Simulation summary

We ran DFT-LDA on Li2SiO3 (Cmc21) and found that its atomic volume is 9 A^3/atom. In experiments on it, the volume is 9.83 Å³/atom (298 K, diffraction).
We ran PBEsol0 on a neutral vacant O site (VO) in Ca1 Mg1 O2 (R-3m) (cell size N_atoms = 28) (remark: doubtful) and found that its theoretical largest spacing between adjacent energy levels near the Fermi level is 3.223 eV.
We ran GGA-PBEsol on the (11-20) surface of FeCo2 (P-6m2) (7.3 Å film) and found that its average distance from each atom to its closest neighbor is 2.361 Å and its minimum interatomic distance is 2.317 Å.
When Ag1 Ru3 (P4/mmm) is calculated with MACE-MPA-0 (machine-learned potential), the atomic volume is 15 A^3/atom.
When the (010) surface of Ni2GeSi (Pmc21) (11.2 Å film) is calculated with DFT-LDA, the N(E) within ~0.2 eV of E_F is 0.502 states/eV per atom.
When As1 Ga1 Ni1 Pd1(010) (Pmn21) (film thickness 16.9 Å) is calculated with PET-MAD-S 1.6 (machine-learned potential), the surface energy is 1.3 J m-2.
We ran PBE+D3(BJ) on Mg2 O8 Sn3(100) (C2/m) (film thickness 4.9 Å) and found that its theoretical energy band gap is 2.7 eV.
When Ta substituting for Nb (TaNb) in Mo1 N2 Nb1 (Pmm2) (1 out of 8) is calculated with r²SCAN, the substitution energy is 0.0 eV.
We ran PBE+D3(BJ) on Ge substituting for Ga (GeGa) (site 1 of 5) in Al1 As6 Ga5 (P3m1) (1 out of 15) (remark: doubtful: it includes the strain energy of another functional's geometry) and found that its substitution energy is 1.1 eV.
We ran PET-OMat-S (machine-learned potential) on Al1 Ni1 Ru1 Ta1 (P4mm) (remark: without LO-TO splitting) and found that its highest Γ-point phonon frequency is 325 1/cm.
When a (11-20)-oriented surface of niccolite (NiAs) (film thickness 5.5 Å) is calculated with revPBE+SOC, the work function φ is 4.7 eV.
We ran GGA-PBEsol on a neutral vacant Ga site (VGa) in Al2 Ga2 O8 Sn1 (C2/m) (39-atom cell, chemical potentials of the pure elements) and found that its E_form is 10.2 eV.
When a neutral Ga-on-S antisite defect (GaS) in a sheet of Ga1 S1 (cell size N_atoms = 36) is calculated with GGA-PBE (remark: doubtful), the work function φ is 5.0 eV.
We ran GGA-PBEsol on Ca1 Ge1 Si1(11-20) (R3m) (film thickness 5.8 Å) and found that its N(E) within ~0.2 eV of E_F is 0.734 states/eV per atom.
We ran GGA-PBEsol on Ag1 Al1 S1 Se1(010) (Cc) (film thickness 4.1 Å) and found that its E_vac − E_VBM is 6.1 eV.
We ran GGA-PBE on F4 Ga1 Rb1(100) (I-4m2) (film thickness 11.1 Å) (remark: doubtful: it includes the strain energy of another functional's geometry) and found that its surface energy is 0.1 J m-2.